PMCA Cu2ZnSnS4 by HSEsol -> cell volume per atom 19.4 A^3/atom; vs experimental value: Cu2ZnSnS4 (I-4): volume = 20.02 Å³/atom (293 K, diffraction)
Rb2Sc2F4Br3Cl [I4mm], -4.5% biaxial strain in the (001) plane by DFT (PBEsol) (remark: without LO-TO splitting) -> maximum zone-center phonon frequency (no LO-TO splitting) 706 cm-1
CdSiN2 [I-42d], at 5 GPa by DFT (PBEsol) -> frequency of the lowest Γ-point optical mode (negative values denote imaginary frequencies) 128.4 cm-1, orientationally averaged electronic relative permittivity εr,∞ 5.723, zero-frequency electronic refractive index (directional average) 2.392, optical anisotropy Δn (ne − no) -0.068
Ga2Al3Sb5 [C2] by DFT (PBEsol) -> GH 29.73 GPa, VRH Young's modulus 75.19 GPa, polycrystalline Poisson's ratio ν (Hill average) 0.264, empirical-model Hv 4.490 GPa, isotropic aggregate VP 4.425 km s⁻¹
Al2SSe2 [Cm] by HSEsol -> calculated minimum direct band gap 2.186 eV
InGaPBi [P3m1] by r2SCAN meta-GGA -> cell volume per atom 28.6 A^3/atom
trigonal Li2ZrF6 by r2SCAN meta-GGA -> lattice thermal conductivity at 300 K, averaged over x, y and z 4.070 W/mK, 300 K lattice thermal conductivity (LTC) transverse to the c axis 3.743 W/mK, lattice thermal conductivity in the c direction at 300 K 4.723 W/mK, average lattice thermal conductivity of the isotopically pure crystal at 300 K 4.087 W/mK
TaAgCo2 [P4/mmm] by PET-OMat-S (machine-learned potential) -> frequency of the lowest Γ-point optical mode (negative values denote imaginary frequencies) 106.9 cm-1
MnFe2Si [Fm-3m], +3.6% shear strain between [110] and [001] by r²SCAN+SOC -> magnetization M 0.75 Bohr magnetons per atom; vs experimental value: unstrained MnFe2Si (Fm-3m): saturation moment per atom = 0.65 μB (magnetization)
MgHg2Cl6 [C2/m] by HSE06+D3(BJ) -> calculated minimum direct band gap 3.685 eV
CdHgZn2Se4 [P-42m], +1.5% shear strain between [110] and [001] by r2SCAN meta-GGA (remark: without LO-TO splitting) -> maximum zone-center phonon frequency (no LO-TO splitting) 198 cm-1
Ba2PbO4 [Pbam] by HSE06 hybrid DFT -> theoretical density 7.322 g/cm^3, mean distance to the closest neighbouring atom 2.320 Å, unit-cell parameter a 6.484 Å, b lattice parameter 10.64 Å, lattice constant c 3.588 Å, average distance from the Pb site to its 6 nearest neighbors 2.244 Å; vs experimental value: Ba2PbO4 (tetragonal, I4/mmm): density = 7.34 g/cm³